{"compound": "Fe7Sn4", "space_group": "P-6m2", "method": "DFT-PBE", "cell length a [Å]": 4.370, "c [Å]": 10.41, "crystallographic density D_x [g/cm³]": 8.352, "average nearest-neighbour interatomic distance [Å]": 2.527}
{"compound": "ordered Ge0.5Si0.5S2", "space_group": "I-4, tetragonal", "method": "DFT (LDA)", "electron effective mass [m_0]": 0.77}
{"compound": "sodium lithium gallium selenide NaLiGa2Se4", "space_group": "C2221, orthorhombic", "system": "under uniaxial strain of +0.5% in the [010] direction", "method": "DFT-PBEsol", "V/N [A^3/atom]": 26}
{"compound": "rock-salt HfN", "space_group": "Fm-3m, cubic", "system": "in the ScN lattice", "method": "DFT-PBEsol", "aggregate shear-wave velocity V_S [km/s]": 3.494, "Θ_D (elastic) [K]": 517.1, "experiment": "unstrained HfN (B1, Fm-3m): Debye temperature 421 K (calorimetric, computed per mole of metal atoms, not per mole of all atoms, low-temperature specific heat)"}
{"compound": "gallium arsenide GaAs", "system": "(001) in-plane biaxial strain of +0.75%", "method": "DFT-HSE06", "computed band gap E_g [eV]": 0.9, "experiment": "unstrained GaAs (sphalerite, F-43m): band gap 1.43 eV (at Γ)"}
{"compound": "stishovite (SiO2)", "space_group": "P42/mnm, tetragonal", "system": "shear strain of +6.75% between the [001] and [110] directions", "method": "DFT (LDA)", "electron effective mass [m_0]": 0.46, "experiment": "SiO2 (amorphous): electron mass 0.5 m_e (film, tunnelling effective mass, thermally grown thin oxide, Fowler-Nordheim tunnelling)"}
{"compound": "Ag6AsPS6", "space_group": "R3, rhombohedral", "method": "HSE06@PBE", "computed band gap E_g [eV]": 1.9}
{"compound": "Cd4HgTe5", "space_group": "Imm2", "method": "DFT (LDA)", "computed direct band gap [eV]": 0.390, "experiment": "Cd4HgTe5 (alloy, F-43m): band gap 1.05 eV (300 K, optical transmission)"}
{"compound": "Ta-Ru-Co compound TaRu2Co", "space_group": "P4/mmm, tetragonal", "method": "DFT-PBEsol", "elastic modulus C13 [GPa]": 243.2, "elastic modulus C33 [GPa]": 406.6, "elastic modulus C44 [GPa]": 193.7, "directionally averaged bare plasma frequency [eV]": 6.588, "ab-plane unscreened plasma frequency [eV]": 6.618, "c-axis Drude plasma frequency [eV]": 6.529}
{"compound": "barium gold oxide Ba3Au2O6", "space_group": "I4/mmm, tetragonal", "method": "MACE-MPA-0 (machine-learned potential)", "incompressibility [GPa]": 80}
{"compound": "gallium phosphide GaP", "space_group": "Pa-3, cubic", "method": "HSE06@PBE", "computed direct band gap [eV]": 0.767, "experiment": "GaP (F-43m): smallest direct gap 2.88 eV (0 K, optical absorption)"}
{"compound": "Pt3NiGe2Si2", "space_group": "Pm, monoclinic", "system": "under uniaxial strain of +2.4% in the [010] direction", "method": "SevenNet-0 (machine-learned potential)", "V/N [A^3/atom]": 15}
{"compound": "WCo2Cu", "space_group": "P3m1", "method": "DFT-r2SCAN", "remark": "doubtful: it includes the strain energy of another functional's geometry", "enthalpy of formation [eV per atom]": 0.3}
{"compound": "Co4S5F3", "space_group": "Imm2, orthorhombic", "method": "DFT-PBE", "crystallographic density D_x [g/cm³]": 4.451, "average nearest-neighbour interatomic distance [Å]": 2.112, "cell length a [Å]": 6.756, "b [Å]": 7.289, "c [Å]": 6.864, "average distance from the Co site to its first coordination shell [Å]": 2.144}
{"compound": "Mo2CuNiAl8", "space_group": "P4/mmm", "system": "-1.2% biaxial strain in the (100) plane", "method": "DFT-r2SCAN", "V/N [A^3/atom]": 17}
{"compound": "Ag-Cu-Sn compound AgCuSn2", "space_group": "P3m1, trigonal", "method": "MACE-MPA-0 (machine-learned potential)", "enthalpy of formation [eV per atom]": 0.2}
{"compound": "barium zirconium tin oxide Ba2ZrSnO6", "space_group": "P4/mmm, tetragonal", "system": "(001) in-plane biaxial strain of +1%", "method": "DFT-PBEsol", "out-of-plane strain ε_⊥ for the (001) orientation [%]": -0.545}
{"compound": "ZnSnO3", "space_group": "R32", "system": "at 7.5 GPa", "method": "DFT-PBEsol", "V/N [A^3/atom]": 11}
{"compound": "lead hafnium fluoride Pb3HfF10", "space_group": "Pmmm, orthorhombic", "method": "DFT-PBE", "cell length a [Å]": 3.822, "b [Å]": 6.923, "c [Å]": 7.670, "crystallographic density D_x [g/cm³]": 8.101, "average nearest-neighbour interatomic distance [Å]": 2.349}
{"compound": "HfZrSi2O8", "space_group": "I-4m2, tetragonal", "method": "PET-MAD-S 1.6 (machine-learned potential)", "V/N [A^3/atom]": 11}
{"compound": "zirconium tin sulfide ZrSn3S8", "space_group": "R-3m, rhombohedral", "method": "DFT-r2SCAN", "direction-averaged hole mass m_h (harmonic mean) [m_0]": 0.946}
{"compound": "Ru2BSb", "space_group": "P21", "method": "DFT-PBE", "V/N [A^3/atom]": 15}
{"compound": "rock-salt MgS", "method": "DFT-PBEsol", "direction-averaged optical dielectric constant": 5.537, "directionally averaged long-wavelength refractive index": 2.353, "Δn (n_e − n_o)": 0.000, "experiment": "electronic permittivity 5.1 (rock salt), refractive index 2.271 (at 589 nm, 298 K)"}
{"compound": "HfWZr2Si4", "space_group": "Pm", "system": "-1% uniaxial strain along [010]", "method": "DFT-PBE", "computed band gap E_g [eV]": 0.0}